Formula; Symmetry; Theory; Remark; Volume [Å3/atom]; experiment
SnS; P3m1; LDA; doubtful: it relaxed to a cell whose proportions differ from the given one's by over 8%; 24.2; SnS (Pnma): volume = 24.31 Å³/atom (diffraction)
InIr2Sc; Fm-3m; PBEsol; -; 16.2; -